zinc-blende CdTe in F-43m, (110) surface, 7.0 Å film; HSE06@PBE; valence band maximum below the vacuum level: 5.72 eV [measured: ionisation energy 5.78 eV ((110) face, photothreshold)]
monoclinic Ga4AlAs5 in Cm; PBEsol (remark: doubtful: it relaxed to a cell whose proportions differ from the given one's by over 8%); volume: 23.0 Å³ per atom
tetragonal Ti5CN4 in I4/m; TPSS; density of states within about 0.4 eV of the Fermi energy: 0.382 states/eV per atom
silicon (Si), (001)-oriented surface, H-terminated 16.3 Å slab; r2SCAN; valence band maximum below the vacuum level: 5.02 eV
orthorhombic Fe2CoPd in Pmma; EAM (force field) (remark: doubtful: it relaxed to a cell whose proportions differ from the given one's by over 8%); Θ_D (elastic): 356.2 K
monoclinic HfPtS2Se2 in Pm, 2D form, 1L; r2SCAN+D3(BJ) (remark: doubtful); electron affinity χ: 5.20 eV
NaAu3 in Fm-3m; PBEsol; calculated band gap: 0.00 eV
rhombohedral Al2AsSb (11-20) in R3m, 14.6 Å thick; HSE06; electron affinity χ: 4.26 eV
monoclinic WGeSi (001) in C2/m, 18.3 Å thick; PBE; specific surface energy: 1.26 J m⁻²
orthorhombic IrCuAl2 (110) in Cmme, 10.8 Å thick; PBE; work function φ: 4.73 eV
monoclinic CaAs3 in C2/m; PBEsol; calculated band gap: 0.00 eV [measured: CaAs3 (triclinic CaP3-family structure, P-1): band gap 0.16 eV (single crystal, 10 K, ARPES)]
orthorhombic calcium chloride (010) in Pnnm, 16.2 Å thick; PBEsol; electron affinity χ: 2.58 eV
Ag5PS4Cl2 in Amm2, Br substituting for S (4-fold site), 1 in 12; PBEsol; calculated largest gap near E_F: 0.464 eV; calculated energy gap between occupied and unoccupied states: 0.120 eV [measured: undoped Ag5PS4Cl2 (Amm2): optical gap 2.71 eV (at room temperature, by diffuse reflectance)]
orthorhombic P2Te3 (010) in Pnma, 3.8 Å thick; PBEsol (remark: doubtful: it includes the strain energy of another functional's geometry); specific surface energy: 0.15 J m⁻²
orthorhombic TaW in Cmmm; PBEsol; calculated band gap: 0.00 eV
rhombohedral HfZnO3 in R32; PBEsol; a-axis lattice constant: 5.246 Å; cell parameter along the c axis: 14.49 Å
AlIn2GaTe4 in I222; LDA (remark: doubtful: the cell and its end members may not have kept one structure); energy of mixing ΔE_mix (reference states: In3GaTe4 and Al3GaTe4, both in space group I-42m): 52.94 meV/atom
hexagonal Na6SbBi in P-6m2, neutral Na vacancy (next to 1 Bi, 7 Na and 3 Sb), 24-atom host supercell; PBEsol; calculated energy gap between occupied and unoccupied states: 0.000 eV
monoclinic RbAgHfTe3 (010) in P21/m, 4.2 Å thick; PBEsol; electron affinity χ: 3.81 eV
CrMnTe2 in P4/mmm, (110) surface, 5.7 Å film; PBE; density of states within about 0.2 eV of the Fermi energy: 0.604 states/eV per atom; electron spin polarization in an energy window around E_F: 24.15 %; maximum site-projected spin moment: 4.109 μ_B
orthorhombic InGaPAs in I212121; PBEsol; calculated largest gap near E_F: 0.374 eV; calculated energy gap between occupied and unoccupied states: 0.374 eV
hexagonal boron nitride (BN) in P-6m2; rVV10; volume: 9.0 Å³ per atom [measured: BN (F-43m): volume 5.91 Å³/atom (diffraction)]
orthorhombic TlGaAlP3 (010) in Imm2, 4.0 Å thick; r2SCAN+D3(BJ); electron affinity χ: 3.86 eV
CsTlClI in P4mm, (110) surface, 6.8 Å film; WC; calculated band gap: 3.42 eV
NbWSSe3 in P3m1, neutral S interstitial, 24-atom cell; r2SCAN+rVV10; density of states within about 0.4 eV of the Fermi energy: 0.277 states/eV per atom
monoclinic InTeI in P21/c; PBE+D3(BJ); calculated band gap: 1.54 eV
3C-silicon carbide (110), H-terminated 7.7 Å slab; HSE06@PBE; electron affinity χ: 2.67 eV
triclinic Cd3AuP6 in P-1; PBEsol; calculated band gap: 0.00 eV
InAl2GaO6 in R3; PBE; electron effective mass m*: 0.33 m_e
ZrLiSiAs in P4/nmm, (100) surface, 7.3 Å film; PBE; density of states within about 0.2 eV of the Fermi energy: 0.457 states/eV per atom
monoclinic Zr2S2SeTe in Pm, 2D form, 1L; PBE+D3(BJ); mean distance to the closest neighbouring atom: 2.631 Å; thickness d from the bottommost to the topmost atom: 3.327 Å; a-axis lattice constant: 3.728 Å; b-axis lattice constant: 6.477 Å
monoclinic MoReS4 in C2/m, 2D form, N = 5 layers; PBE+D3(BJ); mean distance to the closest neighbouring atom: 2.386 Å; thickness d from the bottommost to the topmost atom: 27.45 Å; average spacing between neighboring layers: 6.037 Å